Task: estimate the r2SCAN result for HfLiN3Zr (R-3m, No. 166).
Answer: volume 11.3 Å³/atom

Q: What does r2SCAN+rVV10 give for BMnY (P4/nmm, No. 129)?
A: The volume is 16.6 Å³/atom.

Task: estimate the r2SCAN result for GaGeLa (P2_13, No. 198).
Answer: volume 25.0 Å³/atom

Task: estimate the r2SCAN+rVV10 result for CuBr2 (Pbca).
Answer: volume 23.7 Å³/atom
Experimentally, CuBr2 (C2/m) has a volume of 25.58 Å³/atom (293 K, diffraction).

Task: estimate the r2SCAN result for Au3Ca2Mg (R-3m, No. 166).
Answer: volume 21.6 Å³/atom

Task: estimate the r2SCAN result for Hf6Ni16Si7 (Fm-3m, No. 225).
Answer: volume 12.5 Å³/atom

Task: estimate the PBE result for CoGe (cobalt monogermanide) (P6/mmm, No. 191).
Answer: volume 13.9 Å³/atom

Q: What does PBE give for I6Na3Y (R-3, No. 148)?
A: The volume is 40.9 Å³/atom.

Q: What does PBE give for CoSb2O6 (P42/mnm)?
A: The volume is 11.7 Å³/atom.
In the lab, it shows a volume of 11.14 Å³/atom (diffraction).

Q: What does r2SCAN give for Cl3Mg3P (Pm-3m, No. 221)?
A: The volume is 20.2 Å³/atom.

Q: What does PBE give for CoAsS (cobalt sulfarsenide) (Pmn2_1, No. 31)?
A: The volume is 14.9 Å³/atom.
Experiment gives CoAsS (Pca21) a volume of 14.49 Å³/atom (diffraction).

Task: estimate the r2SCAN result for I2Lu4O5 (P-4m2, No. 115).
Answer: volume 19.3 Å³/atom